* monoclinic C12H12S4 in P2_1/c: HSE06+D3(BJ) calculated smallest direct gap 2.422 eV
* tetragonal LiCd2InSe4 in I-42m, (001)-plane biaxial strain: -3%: hybrid DFT (HSE06) calculated smallest direct gap 2.027 eV, hole conductivity effective mass (directional harmonic mean) 0.369 m_0, energy difference ΔE with respect to the unstrained lattice 6.779 meV/atom, mean biaxial stress (tension positive) -1.325 GPa
* ZnAt2 in P63mc: RS-DDH calculated smallest direct gap 2.210 eV
* monoclinic Pb2MgMoO6 in C2/m: hybrid DFT (HSE06) calculated smallest direct gap 3.062 eV, median optical transition energy E_med 6.294 eV
* wurtzite-derived Zn2PN3, (001)-plane biaxial strain: +2%: TASK calculated smallest direct gap 4.431 eV
* tetragonal ZnGaAlS4 in I-4, (001)-plane biaxial strain: +2.4%, cell clamped out of plane: HSE06@PBE calculated smallest direct gap 3.788 eV
* cubic Ag2HfTeO6 in Fm-3m: QSGW calculated smallest direct gap 4.535 eV
* trigonal SrCu2GeSe4 in P3_221, in the SrCu2GeS4 lattice: hybrid DFT (HSE06) calculated smallest direct gap 2.281 eV, median optical transition energy E_med 5.780 eV
* rhombohedral Zn7S2Te5 in R3m: GW (G0W0@PBE) calculated smallest direct gap 1.260 eV
* γ-CsPbI3 in Pnma, +0.75% biaxial strain in the (001) plane: hybrid DFT (HSE06) calculated smallest direct gap 3.301 eV
* monoclinic ScSb3Se4Te2 in Cm, [010] axis strained uniaxially by -2%: rev-vdW-DF2 calculated smallest direct gap 0.479 eV
* hexagonal Ba2TlPCl2 in P-6m2, (0001)-plane biaxial strain: +4.5%: MS2 calculated smallest direct gap 0.505 eV
* MgBi2Te4 in R-3m: r²SCAN+rVV10 calculated smallest direct gap 0.995 eV
* monoclinic HfGa2F8 in C2/m: hybrid DFT (HSE06) calculated smallest direct gap 5.499 eV, hole conductivity effective mass (directional harmonic mean) 1.598 m_0
* trigonal NaGeBiTe3 in P3m1, [0001] axis strained uniaxially by +1%: DD-r²SCANH calculated smallest direct gap 1.494 eV
* triclinic Ba8Sn3GeP8 in P1, (001)-plane biaxial strain: -2.4%: hybrid DFT (HSE06) calculated smallest direct gap 0.820 eV
* trigonal ZnTiF6 in P-31c: DD-RSH-CAM calculated smallest direct gap 10.38 eV
* rhombohedral K5HBr4 in R-3m: DFT-PBEsol calculated smallest direct gap 3.620 eV
* SrZnBiH in P3m1: HSEsol calculated smallest direct gap 1.155 eV
* Mn4Si7 in P-4c2, -1.6% uniaxial strain along [001]: AM05 calculated smallest direct gap 0.798 eV [experiment: Mn4Si7 (P-4c2): smallest direct gap 0.9 eV (film, optical absorption)]
* Ba4BiI5 in Immm, +2.25% shear strain between [010] and [001]: hybrid DFT (HSE06) calculated smallest direct gap 1.879 eV
* orthorhombic MgCdHgSe3 in C222_1, in the MgCdHgS3 lattice: hybrid DFT (HSE06) calculated smallest direct gap 2.268 eV
* Pb2SeS in P4/mmm, +3% shear strain between [001] and [110]: r²SCAN+rVV10 calculated smallest direct gap 0.371 eV [experiment: unstrained PbS0.5Se0.5 (alloy, Fm-3m): band gap 0.33 eV (300 K)]
* rhombohedral Sr2PtNiO6 in R-3, (11-20)-plane biaxial strain: -1%: hybrid DFT (HSE06) calculated smallest direct gap 0.897 eV
* rhombohedral CdSc2SnO6 in R3, [0001] axis strained uniaxially by -1%: hybrid DFT (HSE06) calculated smallest direct gap 4.308 eV, median optical transition energy E_med 9.473 eV
* orthorhombic SrLuF5 in Immm: vdW-DF-cx calculated smallest direct gap 5.891 eV
* scrutinyite (PbO2), at 8 gigapascals: r²SCAN0 calculated smallest direct gap 1.421 eV
* tetragonal In2Al3As4Sb in I-4m2: hybrid DFT (HSE06) calculated smallest direct gap 1.389 eV
* rhombohedral ZnAl4As4Se in R3m: r²SCAN0 calculated smallest direct gap 3.441 eV
* tetragonal MgInAlSe4 in I-4: CAM-B3LYP calculated smallest direct gap 5.449 eV
* trigonal ScGe2SbTe5 in P3m1, (0001)-plane biaxial strain: +2%: rev-vdW-DF2 calculated smallest direct gap 0.388 eV
* rhombohedral RbIBr2 in R-3m, [0001] axis strained uniaxially by -1.2%: MS1 calculated smallest direct gap 2.705 eV